Computed values

Crystal & Symmetry & Case & Functional & Remark & Result & experiment \\
\hline
orthorhombic MgGeN2 & Pna21 & Co substituting for Ge, 12.5% Co & HSE & - & calculated width of the largest electronic gap close to EF 2.378 eV; calculated HOMO-LUMO gap 2.378 eV; total magnetic moment per cell 5 μ_B; largest local spin magnetic moment μ_spin 3.068 μ_B & MgGeN2 (Pna21): band gap = 4.28 eV (film, optical transmittance) \\
NaSnF2Br & P21/m & - & GGA-PBEsol & - & enthalpy of formation -2.07 eV per atom & - \\
A15 trimolybdenum silicide & - & Pd replacing Si, 1/8 substitution & HSE & - & substitution energy 1.55 eV & - \\
molybdenum monoboride (MoB) & - & (100)-oriented film, ~8 Å thick, outermost Mo replaced by Fe & HSE & - & density of states N(E) averaged over approximately EF ± 0.2 eV 0.258 states/eV per atom; spin polarisation near the Fermi level -12.59 %; largest local spin magnetic moment μ_spin 2.803 μ_B & - \\
HfSnO4(0 1 0) surface & P2/c, no. 13 & d_slab = 11.5 Å & GGA-PBEsol & - & ionisation energy 7.16 eV & - \\
CaFe2SiP & I4mm & neutral Ca vacancy, 25-atom cell, from the pure elements & GGA-PBEsol & - & E_f 3.71 eV & - \\
Li2OsCl6 & R-3, no. 148 & - & r²SCAN & - & density of states N(E) averaged over approximately EF ± 0.4 eV 0.347 states/eV per atom; spin polarisation near the Fermi level -99.38 %; largest local spin magnetic moment μ_spin 1.313 μ_B & - \\
WIr2Pd & P-6m2, no. 187 & Au replacing Pd, biaxial ε∥ = +0.75% on (0001), 11.1% Au & GGA-PBEsol & - & lattice constant a 2.775 angstrom; c-axis length 8.871 angstrom; average bond length at the dopant site (12 nearest neighbors) 2.805 angstrom; ΔV_atom/V_atom 0.244 % & - \\
RuCo2Ni2Al5 & Amm2 & - & r²SCAN & doubtful: it includes the strain energy of another functional's geometry & enthalpy of formation -0.66 eV per atom & - \\
BaAuO2 & P63/mmc & N substituting for O, 1 in 16 & HSE & doubtful: the cells may be in different spin or electronic states, so their differences needn't come from the stated change & substitution energy 3.43 eV & - \\
Ag3Cu2Al3 & P3m1 & - & r2SCAN+D3(BJ) & - & density of states N(E) averaged over approximately EF ± 0.4 eV 0.285 states/eV per atom & - \\
Sr2ZnTeO6 & C2/m & Ag substituting for Zn, 1 in 4 & GGA-PBEsol & - & substitution energy 3.71 eV & - \\
BaCaCu2Si2 & P-3m1, no. 164 & neutral missing Ca atom, 24-atom host supercell, chemical potentials taken from the elemental phases & DFT-LDA & doubtful: it includes the strain energy of another functional's geometry & E_f 4.48 eV & - \\
In2PAs & Pmm2, no. 25 & neutral missing P atom (site 2 of 3), 32-atom host supercell, chemical potentials taken from the elemental phases & N12 & doubtful & E_f 2.28 eV & - \\
CdF2 & P42/mnm & (110) surface, 14.5 Å film & r2SCAN+SOC & - & ionisation energy 8.39 eV & CdF2 (Fm-3m): ionisation energy = 11.7 eV (photoemission threshold, Ar-sputtered and annealed surface, UPS) \\
Sc5CuSe6S2 & R3m, no. 160 & - & r²SCAN & - & enthalpy of formation -1.79 eV per atom & - \\
gamma2-Mn5Al8 & R3m, no. 160 & W replacing Mn (next to 7 Al and 5 Mn), 1/10 substitution & r²SCAN & doubtful & lattice constant a 12.90 angstrom; c-axis length 7.922 angstrom; average bond length at the dopant site (12 nearest neighbors) 2.713 angstrom; ΔV_atom/V_atom 2.034 % & - \\
CdHg2Zn2Te5 & I-4m2 & (100) surface, 4.5 Å film & GGA-PBEsol & - & ionisation energy 5.06 eV & - \\
Sc4Ru3Pd & P4/mmm, no. 123 & neutral missing Ru atom (site 3 of 3), 32-atom host supercell, chemical potentials taken from the elemental phases & PET-OMAD-S (machine-learned potential) & - & E_f 1.49 eV & - \\
PdAgSn4 & P4/mmm & In substituting for Sn, 1 in 16 & r²SCAN & doubtful & substitution energy -0.42 eV & - \\
LaRhPdSbAs & P4/nmm, no. 129 & neutral missing Rh atom, 30-atom supercell & r²SCAN & - & density of states N(E) averaged over approximately EF ± 0.4 eV 0.414 states/eV per atom & - \\
Mn3CuSn2S8 & R3m, no. 160 & neutral Cu-on-S antisite defect (4-fold site), 28-atom supercell & r²SCAN & doubtful: it relaxed to a cell whose proportions differ from the given one's by over 8% & density of states N(E) averaged over approximately EF ± 0.4 eV 0.258 states/eV per atom; spin polarisation near the Fermi level 49.67 %; total magnetic moment per cell 27.85 μ_B; largest local spin magnetic moment μ_spin 4.265 μ_B & - \\
Ba3LaAg4(1 1 0) surface & P4/mmm, no. 123 & d_slab = 5.6 Å & HISS & - & workfunction 2.40 eV & - \\
Sc2S2Se & Immm & - & GGA-PBEsol & - & reciprocal of the direction-averaged inverse hole effective mass 0.309 m0; G_VRH 36.38 GPa; polycrystalline Young's modulus (Hill) 90.44 GPa; Poisson's ratio νH in the Hill approximation 0.243; vL (polycrystal) 5.517 km s⁻¹ & - \\
IrNi2 & I4/mmm, no. 139 & - & optPBE-vdW & - & density of states N(E) averaged over approximately EF ± 0.4 eV 1.783 states/eV per atom & - \\
Sr2Cu4GeP3 & P-4m2, no. 115 & As replacing P (4-fold site), 1/12 substitution & PET-OMat-S (machine-learned potential) & - & substitution energy -0.06 eV & - \\
Y2GeMoO8 & I-4, no. 82 & In replacing Ge, 1/4 substitution & DD-RSH-CAM & - & calculated width of the largest electronic gap close to EF 3.368 eV; calculated HOMO-LUMO gap 0.000 eV; total magnetic moment per cell 1 μ_B; largest local spin magnetic moment μ_spin 0.182 μ_B & - \\
Sb4SeTe5 & P2/m, no. 10 & two-dimensional crystal, 2-layer & HSE06+D3(BJ) & - & ionisation energy 4.97 eV & - \\
CaLaRh4In2 & P-6m2, no. 187 & - & GGA-PBEsol & - & density of states N(E) averaged over approximately EF ± 0.4 eV 0.677 states/eV per atom & - \\
Ba2Pt4Ga3Sb & C222 & neutral Sb-on-Pt antisite (site 1 of 3), 30-atom cell, from the pure elements & HSE & doubtful: it includes the strain energy of another functional's geometry & E_f 0.93 eV & - \\
Sn2Pt2SSe7 & P1, no. 1 & neutral missing Pt atom (next to 6 Se), 36-atom supercell & r2SCAN+rVV10 & - & mean outward relaxation of the nearest neighbours around the defect -0.131 angstrom; displacement d_max of the most displaced host atom 0.596 angstrom & - \\
GaB4P5 & Imm2, no. 44 & neutral missing P atom (next to 2 B and 2 Ga), 30-atom host supercell, chemical potentials taken from the elemental phases & DFT-LDA & doubtful: it includes the strain energy of another functional's geometry & E_f 2.16 eV & - \\